According to MS-B86bl, a neutral bromine monovacancy in tetragonal Y₂O₂BrI [P4mm, tetragonal] (48-atom host supercell) has a calculated maximum gap around the Fermi energy of 2.402 eV and a calculated E_gap (HOMO-LUMO) of 1.151 eV. At the rVV10 level, a zinc dopant on a nickel site in O1-NiO₂ [P3̄m1, trigonal] (x_Zn = 16.7%) shows a calculated maximum gap around the Fermi energy of 0.225 eV and a calculated E_gap (HOMO-LUMO) of 0.104 eV. At the HSE level, Zn substituting for Bi in Fr2AgBiCl6 [Fm-3m] (1 in 4) shows a calculated maximum gap around the Fermi energy of 2.671 eV and a calculated E_gap (HOMO-LUMO) of 0.000 eV. At the HSEsol level, a neutral Se-on-Pt antisite in a sheet of HfSnPtSe6 (36-atom cell) shows a calculated maximum gap around the Fermi energy of 1.501 eV and a calculated E_gap (HOMO-LUMO) of 1.501 eV. According to r²SCAN+D3(BJ)-ATM, triclinic AlSeO₄F [P1̄, triclinic] has a calculated maximum gap around the Fermi energy of 4.488 eV and a calculated E_gap (HOMO-LUMO) of 4.488 eV. At the HSE level, monoclinic K₂TiS₃ [C2/c, monoclinic] shows a calculated maximum gap around the Fermi energy of 2.196 eV and a calculated E_gap (HOMO-LUMO) of 2.196 eV. According to HSEsol, Pb2HgS2I2 [C2/m] has a calculated maximum gap around the Fermi energy of 2.772 eV and a calculated E_gap (HOMO-LUMO) of 2.772 eV. At the HSE level, tetragonal Zn₂SnSe₄ [I4̄2m, tetragonal] shows a calculated maximum gap around the Fermi energy of 2.055 eV and a calculated E_gap (HOMO-LUMO) of 2.055 eV. According to B3LYP+SOC, a neutral S-on-Te antisite (site 2 of 2) in Ge7S2Se3Te2 [Cm] (42-atom cell) has a calculated maximum gap around the Fermi energy of 0.977 eV and a calculated E_gap (HOMO-LUMO) of 0.977 eV. According to TM, an oxygen dopant on a nitrogen site (next to 1 Al, 1 In and 4 Sc) in orthorhombic Sc₅In₂AlN₈ [C222, orthorhombic] (1 of 16 replaced) has a calculated maximum gap around the Fermi energy of 0.955 eV and a calculated E_gap (HOMO-LUMO) of 0.000 eV. According to r²SCAN+D3(BJ), a neutral tellurium-on-selenium antisite (site 1 of 4) in trigonal GaAlTeSe [P3m1, trigonal] (48-atom host supercell) has a calculated maximum gap around the Fermi energy of 1.023 eV and a calculated E_gap (HOMO-LUMO) of 1.023 eV. At the r²SCAN level, Sn2Bi10Se9O12 [Cm] (far pair) shows a calculated maximum gap around the Fermi energy of 0.773 eV and a calculated E_gap (HOMO-LUMO) of 0.773 eV. When RbAuCl4 (C2/c) is measured, the optical gap is 2.37 eV (layered ABX4 type, monoclinic, powder absorption spectroscopy). According to DD-RSH-CAM, RbAuCl4 [C2/c] has a calculated maximum gap around the Fermi energy of 4.956 eV and a calculated E_gap (HOMO-LUMO) of 4.956 eV. At the WC level, an indium dopant on a silicon site in orthorhombic ZnSiO₃ [Pnma, orthorhombic] (x_In = 25%) shows a calculated maximum gap around the Fermi energy of 2.406 eV and a calculated E_gap (HOMO-LUMO) of 0.000 eV. At the r²SCAN level, antifluorite Rb₂O shows a calculated maximum gap around the Fermi energy of 1.822 eV and a calculated E_gap (HOMO-LUMO) of 1.822 eV. According to GGA-PBEsol, neutral interstitial oxygen in rhombohedral NaScBi₂O₆ [R3, rhombohedral] (30-atom host supercell) (remark: doubtful) has a calculated maximum gap around the Fermi energy of 1.889 eV.